| compound | space group | case | functional | calculated smallest direct gap [eV] | lab value |
|---|---|---|---|---|---|
| Pb2SSe | Fmmm, no. 69 | - | GGA-PBEsol | 0.160 | PbS0.5Se0.5 (alloy, Fm-3m): band gap = 0.33 eV (300 K) |
| Mo2SSe2Te | Cm | sheet, 1 layer | LDA | 1.439 | - |
| cesium rubidium gold phosphide (CsRbAuP) | Ama2, no. 40 | - | HSE | 1.550 | - |
| magnesium copper phosphide (MgCuP) | P4/nmm, no. 129 | (001) face, 18.3 Å thick film | r²SCAN | 0.654 | - |